First-principles data

Compound  Space group  Functional  Volume [Å³/atom]  observed
SrMn2O8  Fddd  r²SCAN+U  13  -
Mo3Nb2O14  Pm, #6  r²SCAN  14  -
Ba9Na14K4O18  P-3m1, #164  r²SCAN+rVV10  18  -
PdEr6Cl10  P-1, #2  r²SCAN+rVV10  26  -
InCuBaS3  Pna21, #33  r²SCAN+rVV10  24  -
MoGeSi  I4mm, #107  r²SCAN  14  -
FeMnGe  Pnma, #62  r²SCAN  13  -
α-AlLiO2  -  r²SCAN  8  AlLiO2 (P41212): volume 10.43 Å³/atom (345 K, diffraction)
Al2Ga2C  R-3m, #166  r²SCAN  14  -
α-BaZn2As2  Pnma  r²SCAN  23  volume 23.19 Å³/atom (diffraction)
In7Te10  R32  HSE06+D3  34  volume 35.52 Å³/atom (diffraction)
RuTiO4  Cmmm, #65  r²SCAN  11  -